PtGe2 [Pnnm] / GGA-PBEsol / volume per atom: 17.4 Å³/atom; vs measured: volume = 17.39 Å³/atom (diffraction)
Mg14Si5O24 [Pbam], +2% biaxial strain in the (001) plane / rigid-ion Morse (force field) / E_strain: 7.147 meV atom⁻¹ / direction-averaged in-plane stress σip (positive for tension): 5.509 GPa
MgAl2Se4 [Ima2], C2 order / SCAN (remark: doubtful: it includes the strain energy of another functional's geometry) / formation energy per atom: -1.09 eV atom⁻¹
Sc4Li4Te7Se [R3m] / r2SCANh / calculated lowest direct bandgap: 1.389 eV
monoclinic AgCNS, ε_biax = -0.5% in the (100) plane / HSE / calculated Eg: 3.51 eV; vs measured: AgCNS (C2/c): band gap = 3.4 eV (powder, nanostructure, diffuse reflectance)
Bi3AsS2Te4 [R3m] / rev-vdW-DF2 (remark: doubtful: the gap is so narrow that the bands may be inverted) / hole effective mass (harmonic mean over directions): 0.178 m_0
Ca3RuFe2O9 [P4/mmm], lattice parameters set to Sr3RuFe2O9 values / r²SCAN / magnetic moment: 0.73 μ_B/atom
C2H12F6N6Ti [C2/m] / GLLB-SC / calculated Eg: 4.54 eV